formula	space group	case	functional	remark	calculated smallest direct gap [eV]	measured
monoclinic Rb₂O₆IBr	Cm	fixed Cs₂O₆IBr cell	DFT (PBEsol)	doubtful	3.192	-
orthorhombic Mg₂CrSO₈	Amm2	-	DFT (PBEsol)	-	2.558	-
monoclinic Cs₂Ge₂Cl₃Br₃	Cm	shear strain of +2.25% between the [001] and [010] directions	DFT-LDA	-	0.232	-
B1 ZnO	-	(001) plane strained biaxially by -0.8%	PBE+D3(BJ)	-	2.109	unstrained ZnO (P63mc): band gap = 3.37 eV (300 K)
MgZn4S3Se2	R3m	-	vdW-DF-cx	-	1.751	-
trigonal ScGa₃Al₂N₆	P3m1	-	PBE+SOC	-	2.670	-
rock salt CsCl	-	-	GW (G0W0 from PBE)	-	7.558	CsCl (CsCl type, Pm-3m): band gap = 8.3 eV (mostly low-temperature values)
tetragonal Cd₄HgSe₅	I4̄	-	DFT (PBEsol)	-	0.170	-
Ge8S3Se2Te3	C2/m	at 6 GPa	PBE0	-	0.198	-
SrAl2ZrO6	R32	-	DFT (PBEsol)	-	3.583	-
tetragonal perovskite PbTiO₃	-	-	DFT (PBEsol)	doubtful: it relaxed to a cell whose proportions differ from the given one's by over 8%	2.331	-
rhombohedral AlGaO₃	R3c	[0001] axis strained uniaxially by +1%	HSE06@PBE	-	5.674	AlGaO3 (alloy, R-3c): band gap = 6.45 eV (film, XPS energy-loss onset)
3R-GaSe	-	-	DFT (PBEsol)	-	0.858	band gap = 2.0 eV
monoclinic Ge₃Si₃N₈	C2	[001] axis strained uniaxially by -3%	HSE06@PBE	-	4.584	-
tetragonal Hf₃ZrO₈	P4̄m2	-	GW (G0W0 from PBE)	-	6.063	-
orthorhombic HfTi₃O₈	Pmmm	[010] axis strained uniaxially by +1.6%	r2SCAN meta-GGA	-	2.209	-